DFT results

wolframite-type MgWO4 [P2/c], -0.8% biaxial strain in the (001) plane; PBEsol; volume: 11 Å³ per atom; vs measured: unstrained MgWO4 (P2/c): volume = 11.00 Å³/atom (diffraction)